Simulation summary

compound & space group & theory & theoretical smallest valence-to-conduction band gap at the same k-point [eV] & observed \\
\hline
Hf₃S₅Se & R3 & optB88-vdW & 1.432 & Hf3S5Se (alloy, P-3m1): band gap = 1.73 eV (300 K, optical absorption edge) \\
LaH₂Br & R3̄m & DD-r²SCANH & 4.256 & - \\